First-principles data

trigonal HfZrCrN3 (P3m1), neutral Cr_Zr center, 24-atom cell, from the pure elements by SevenNet-l3i5 (machine-learned potential) => formation energy 2.4 eV
BN (F-43m) by PET-OMAD-S+D3(BJ) (machine-learned potential) => shear modulus (VRH average) 342.3 GPa, aggregate Young's modulus Y (VRH) 785.9 GPa, stiffness matrix element C11 717.8 GPa, stiffness matrix element C12 199.0 GPa, stiffness matrix element C44 412.1 GPa, νH 0.148; vs expt.: shear modulus 399 GPa (zincblende, single crystal, Brillouin scattering), Young's modulus 850 GPa (cubic, ceramic, 298 K), C11 820 GPa, C12 190 GPa (cubic (c-BN)), C44 480 GPa (cubic), Poisson's ratio 0.12 (cubic, polycrystal, 298 K)
rhombohedral PdPtF6 (11-20) (R-3), 7.9 Å film by DFT (PBEsol) => CBM depth below vacuum 7.7 eV
chalcopyrite ZnSnAs2 (110), 6.2 Å film by WC (remark: doubtful: it includes the strain energy of another functional's geometry) => specific surface energy 0.7 J/m^2
hexagonal Hf2NbMoN4 (P-6m2), neutral V_N center (next to 3 Hf and 3 Nb), 32-atom cell, from the pure elements by DFT (PBE) (remark: doubtful: it includes the strain energy of another functional's geometry) => formation energy 3.1 eV
orthorhombic TaNb5N6 (Pmm2) by DFT (PBEsol) => unit cell dimension a 2.933 Å, cell parameter along the b axis 8.580 Å, cell parameter along the c axis 5.078 Å
orthorhombic PdNiSi2 (100) (Pmn21), 6.8 Å film by r2SCAN meta-GGA (remark: doubtful: it includes the strain energy of another functional's geometry) => specific surface energy 1.6 J/m^2
NbWS2Se2 (P-6m2), Bi substituting for W, 1 in 4 by PBE+D3(BJ) => density of states within about 0.4 eV of the Fermi energy 0.512 states/eV per atom
tetragonal Zr2Ni (I4/mcm) by DFT (PBEsol) => unit cell dimension a 6.423 Å, cell parameter along the c axis 5.144 Å, mass per unit volume 7.546 g/cc, mean nearest-neighbour distance 2.675 Å, shortest interatomic distance 2.572 Å; vs expt.: a = 6.487, c = 5.266 Å (diffraction), density 7.234 g/cm³ (single crystal, 293 K)
orthorhombic CoB (010) (Pnma), 4.6 Å film by WC => work function φ 5.2 eV
FeRh, (110)-cut slab, about 10 Å thick by DFT (PBE) => theoretical E_gap 0.0 eV
TiMo3C4 (P-6m2) by AM05 => net magnetization 0.0 μB/atom
rokühnite (H4FeO2Cl2) by HSE03 (remark: doubtful) => theoretical largest Eg near the Fermi energy 3.623 eV
cubic Li3Sb, neutral H_i center, 32-atom cell, Sb-rich by r2SCAN meta-GGA (remark: doubtful: it includes the strain energy of another functional's geometry) => formation energy 1.3 eV
tetragonal SiC3 (P-4m2) by DFT (PBEsol) => maximum zone-centre vibrational frequency of the computational cell 1064 cm-1
rammelsbergite (NiAs2) (Pnnm), (010) slab, 5.8 Å film by DFT-LDA => work function φ 4.9 eV
scacchite (MnCl2) (R-3m), sheet, 1 layer by HSEsol (remark: not the ground state) => ionization potential 7.8 eV
CdAl (R-3m) by PBEsol+D3(BJ) (remark: doubtful: it includes the strain energy of another functional's geometry) => ΔHf 0.1 eV atom⁻¹
monoclinic Cr2AlAs (100) (P21), 14.0 Å film by DFT (PBEsol) => density of states within about 0.2 eV of the Fermi energy 0.795 states/eV per atom, spin polarization near the Fermi level 2.10 %, largest single-site spin moment (m_max) 1.661 μ_B
orthorhombic ordered W0.5Mo0.5Se2 (Pmma), two-dimensional structure, 2 layers by DFT (PBE) => CBM depth below vacuum 3.9 eV
hexagonal AlCu (P-6m2) by DFT-LDA (remark: doubtful: it includes the strain energy of another functional's geometry) => ΔHf -0.1 eV atom⁻¹; vs expt.: AlCu (C2/m): formation enthalpy -9.8 kcal/mol, or -0.212 eV/atom (298 K)
hexagonal Na3P (P63/mmc), (0001) surface, 13.3 Å film by DFT (PBE) => CBM depth below vacuum 2.2 eV
cubic GaSb (110), 11.0 Å film by DFT (PBE) => specific surface energy 0.5 J/m^2
Bi2Se (P-3m1), (10-10) surface, 7.2 Å film by DFT (PBEsol) (remark: doubtful) => density of states within about 0.2 eV of the Fermi energy 0.378 states/eV per atom
hexagonal Lu2O3 (0001), 17.3 Å film by r²SCAN+D3(BJ) => ionization potential 6.9 eV
BaSrF4 (R-3m), neutral Sr vacancy, 24-atom cell by DFT (PBE) => mean radial displacement of the defect's first coordination shell (positive outward) 0.263 Å, maximum host-atom displacement Δr_max 0.290 Å
cubic MoSi (001) (P213), 9.8 Å film by SevenNet-0 (machine-learned potential) => specific surface energy 1.7 J/m^2
hexagonal Lu (0001) (P63/mmc), 13.4 Å film by DFT (PBEsol) => work function φ 3.4 eV; vs expt.: Lu (hcp, P63/mmc): work function 3.3 eV
rhombohedral ordered AlP0.5As0.5 (11-20) (R3m), 9.9 Å film by HSE06@PBE => theoretical E_gap 1.6 eV
monoclinic Ta2Nb4C3 (Cm), neutral V_Ta center (site 2 of 2), 27-atom cell by DFT-LDA => density of states within about 0.4 eV of the Fermi energy 0.511 states/eV per atom
tetragonal YScInN3 (110) (I4mm), 7.1 Å film by DFT (PBEsol) => ionization potential 3.8 eV
tetragonal Ca2AsH (P4/mmm), neutral V_H center, 32-atom cell by DFT (PBEsol) => total magnetization of the cell 1 μ_B, largest single-site spin moment (m_max) 0.030 μ_B